Computed values

PBE gives tetragonal LaC2 (I4/mmm) an average volume per atom of 17.1 Å³/atom. As measured, it has a volume of 16.95 Å³/atom (diffraction). r²SCAN predicts that TiW3 (C2/m) has an average volume per atom of 15.9 Å³/atom. Stillinger-Weber (force field) gives Hg2Zn3TeS2Se2 (Pm) an average volume per atom of 24.6 Å³/atom. PBEsol gives Al5InGa2P2As6 (Pm) an average volume per atom of 22.8 Å³/atom. MACE-MPA-0 (machine-learned potential) predicts that Zn (Cmcm) has an average volume per atom of 15.2 Å³/atom. Measurements on Zn (P63/mmc) find a volume of 15.21 Å³/atom (diffraction). PBEsol gives MgZn2Cd3O6 (C2) an average volume per atom of 13.9 Å³/atom. PBE gives LiMnAsO4 (I-4) an average volume per atom of 14.1 Å³/atom. PBEsol predicts that Y3InGa3AlN8 (C222) has an average volume per atom of 11.7 Å³/atom. PBE gives BaSnF6 (R-3) an average volume per atom of 15.8 Å³/atom. PBEsol predicts that Ga3AlAs3Sb (Cm) has an average volume per atom of 24.4 Å³/atom. PET-OMat-S (machine-learned potential) gives Hf3TiN4 (Pm-3m) an average volume per atom of 11.2 Å³/atom. MACE-MPA-0 (machine-learned potential) predicts that ThRh2 (P6_3/mmc) has an average volume per atom of 19.3 Å³/atom. Experiment gives it a volume of 18.09 Å³/atom (diffraction).